Q: What does DFT (PBEsol) give for AgAlIn2 in Amm2?
A: The lowest optical-branch frequency at the BZ center (negative for an imaginary mode) is 66.27 cm^-1.

Task: estimate the DFT (r2SCAN) result for Ge2Sn2S3Se in R3m (remark: doubtful: it relaxed to a cell whose proportions differ from the given one's by over 8%).
Answer: lowest optical-branch frequency at the BZ center (negative for an imaginary mode) 40.47 cm^-1

Q: What does DFT (PBEsol) give for Ba2SrPbPt2O6 in Cm (+1.6% (010) biaxial strain, out-of-plane dimension fixed)?
A: The lowest optical-branch frequency at the BZ center (negative for an imaginary mode) is 28.74 cm^-1.

Q: What does GFN1-xTB (tight binding) give for Ga4AlN5 in I-4m2?
A: The lowest optical-branch frequency at the BZ center (negative for an imaginary mode) is 86.09 cm^-1.

In experiments on unstrained MgSiO3 (Pbca), the electronic permittivity is 2.69 (along b, 60 K, polarised infrared reflectance). In experiments on unstrained MgSiO3 (clinoenstatite), the refractive index is 1.66 (at 589 nm, single listed index).
Q: What does r²SCAN+D4 give for CaIrO3-type MgSiO3 (+2% [010] uniaxial strain)?
A: The lowest optical-branch frequency at the BZ center (negative for an imaginary mode) is 195.1 cm^-1, the mean clamped-ion dielectric constant is 3.184 and the mean long-wavelength refractive index is 1.784.

Q: What does PET-OMAD-S (machine-learned potential) give for BSi2As in I-42d?
A: The lowest optical-branch frequency at the BZ center (negative for an imaginary mode) is 142.9 cm^-1.

Q: What does PET-OMat-S (machine-learned potential) give for VAs2 in P6_422?
A: The lowest optical-branch frequency at the BZ center (negative for an imaginary mode) is 15.14 cm^-1.

Task: estimate the PET-OMat-S (machine-learned potential) result for TiNiSi in P6_3mc.
Answer: lowest optical-branch frequency at the BZ center (negative for an imaginary mode) 163.0 cm^-1

Task: estimate the PET-MAD-S 1.6 (machine-learned potential) result for ZrV5W2 in I4/mmm.
Answer: lowest optical-branch frequency at the BZ center (negative for an imaginary mode) 124.2 cm^-1

Q: What does DFT (r2SCAN) give for Ca2NI in P6_3/mmc (P = 1 GPa)?
A: The lowest optical-branch frequency at the BZ center (negative for an imaginary mode) is 54.50 cm^-1, the mean clamped-ion dielectric constant is 5.199, the mean long-wavelength refractive index is 2.280 and the signed birefringence (nε − nω) is 0.012.

Q: What does DFT (PBEsol) give for CN in Pnnm (-1% [010] uniaxial strain)?
A: The lowest optical-branch frequency at the BZ center (negative for an imaginary mode) is 285.3 cm^-1.

Q: What does DFT (PBEsol) give for InGa3P3Sb in R3m?
A: The lowest optical-branch frequency at the BZ center (negative for an imaginary mode) is 42.05 cm^-1.

Q: What does DFT (PBEsol) give for LaInO3 in Imma?
A: The lowest optical-branch frequency at the BZ center (negative for an imaginary mode) is -67.69 cm^-1.

Task: estimate the DFT (r2SCAN) result for Zr6WPt in I4/mmm.
Answer: lowest optical-branch frequency at the BZ center (negative for an imaginary mode) 98.41 cm^-1

Task: estimate the N12 result for In3Al3NP5 in P3m1 (P = 3 GPa).
Answer: lowest optical-branch frequency at the BZ center (negative for an imaginary mode) 37.23 cm^-1

Q: What does MACE-MPA-0 (machine-learned potential) give for Mg2Y6Ga3Si in I4mm (-0.8% equibiaxial strain in (001))?
A: The lowest optical-branch frequency at the BZ center (negative for an imaginary mode) is 61.57 cm^-1.

Q: What does DFT (r2SCAN) give for BaAgSb in P6_3/mmc?
A: The lowest optical-branch frequency at the BZ center (negative for an imaginary mode) is 55.21 cm^-1.

Task: estimate the DFT (r2SCAN) result for MgZn6S7 in R3m.
Answer: lowest optical-branch frequency at the BZ center (negative for an imaginary mode) 34.75 cm^-1, average κL at 300 K 19.82 W m⁻¹ K⁻¹, κL (⊥ c, 300 K) 21.50 W m⁻¹ K⁻¹ and average lattice thermal conductivity of the isotopically pure crystal at 300 K 20.95 W m⁻¹ K⁻¹

Q: What does SevenNet-l3i5 (machine-learned potential) give for LaAu2GeSi in I4mm?
A: The lowest optical-branch frequency at the BZ center (negative for an imaginary mode) is 28.35 cm^-1.

Task: estimate the DFT (PBEsol) result for LiHfIrSi in F-43m.
Answer: lowest optical-branch frequency at the BZ center (negative for an imaginary mode) 174.9 cm^-1, mean clamped-ion dielectric constant 15.68, mean long-wavelength refractive index 3.959 and signed birefringence (nε − nω) 0.000

Task: estimate the PET-OMat-S (machine-learned potential) result for PdAuCu2 in R3m.
Answer: lowest optical-branch frequency at the BZ center (negative for an imaginary mode) 49.43 cm^-1

Task: estimate the DFT (PBEsol) result for K2ZnGeCl6 in R3 (-1.5% biaxial strain in the (10-10) plane).
Answer: lowest optical-branch frequency at the BZ center (negative for an imaginary mode) 36.61 cm^-1

In experiments on GeS2 (Fdd2), the refractive index is 2.25 (orthorhombic, single crystal, least principal value, yellow light).
Q: What does DFT (r2SCAN) give for GeS2 in Fdd2?
A: The lowest optical-branch frequency at the BZ center (negative for an imaginary mode) is 35.10 cm^-1, the mean clamped-ion dielectric constant is 4.266 and the mean long-wavelength refractive index is 2.065.

Q: What does PET-OMAD-S (machine-learned potential) give for BaAg2SiSe4 in I-42m (+0.5% equibiaxial strain in (001))?
A: The lowest optical-branch frequency at the BZ center (negative for an imaginary mode) is -50.91 cm^-1.

Q: What does DFT (r2SCAN) give for Ga8PAs6Sb in R3m?
A: The lowest optical-branch frequency at the BZ center (negative for an imaginary mode) is 31.32 cm^-1, the average κL at 300 K is 23.40 W m⁻¹ K⁻¹, the κL (⊥ c, 300 K) is 26.81 W m⁻¹ K⁻¹, the κL,c(300 K) is 16.59 W m⁻¹ K⁻¹ and the average lattice thermal conductivity of the isotopically pure crystal at 300 K is 23.91 W m⁻¹ K⁻¹.

Q: What does r²SCAN+D3(BJ)-ATM give for LiBSe2 in I-42d?
A: The lowest optical-branch frequency at the BZ center (negative for an imaginary mode) is 95.18 cm^-1, the mean clamped-ion dielectric constant is 5.800, the mean long-wavelength refractive index is 2.408 and the signed birefringence (nε − nω) is 0.016.

Task: estimate the DFT (LDA) result for BaZnAsF in P4/nmm (remark: doubtful: the k-mesh, or the interpolation on it, may be too coarse).
Answer: lowest optical-branch frequency at the BZ center (negative for an imaginary mode) -31.23 cm^-1

Q: What does DFT (PBEsol) give for orthorhombic Bi2SiO5 in Cmc2_1 (-1.5% (100) biaxial strain, out-of-plane dimension fixed)?
A: The lowest optical-branch frequency at the BZ center (negative for an imaginary mode) is 64.29 cm^-1, the mean clamped-ion dielectric constant is 5.080 and the mean long-wavelength refractive index is 2.254.

Q: What does DFT (PBEsol) give for Ga2AlBP4 in Amm2 (-4.5% [010] uniaxial strain)?
A: The lowest optical-branch frequency at the BZ center (negative for an imaginary mode) is 74.46 cm^-1.

Task: estimate the DFT (PBEsol) result for CsLaSe2O8 in P-3m1 (in the unit cell of CsLaS2O8).
Answer: lowest optical-branch frequency at the BZ center (negative for an imaginary mode) -97.81 cm^-1, mean clamped-ion dielectric constant 2.772, mean long-wavelength refractive index 1.665 and signed birefringence (nε − nω) 0.001

Task: estimate the GFN1-xTB (tight binding) result for open-framework Si (Si24) in Cmcm (+1.6% [010] uniaxial strain).
Answer: lowest optical-branch frequency at the BZ center (negative for an imaginary mode) 47.43 cm^-1

Task: estimate the DFT (r2SCAN) result for ZnSnF6 in Fm-3m.
Answer: lowest optical-branch frequency at the BZ center (negative for an imaginary mode) -58.34 cm^-1, mean clamped-ion dielectric constant 2.069, mean long-wavelength refractive index 1.438 and signed birefringence (nε − nω) 0.000